Simulation summary

Compound, Space group, System, experimental value, Theory, Net moment [μB/atom]
CdI2-type VI2, P-3m1, -3% uniaxial strain along [1-100], -, GAM, 1.00
fct PtFe, -, -, net moment = 1.7 μB/atom, r2SCAN+rVV10, 1.77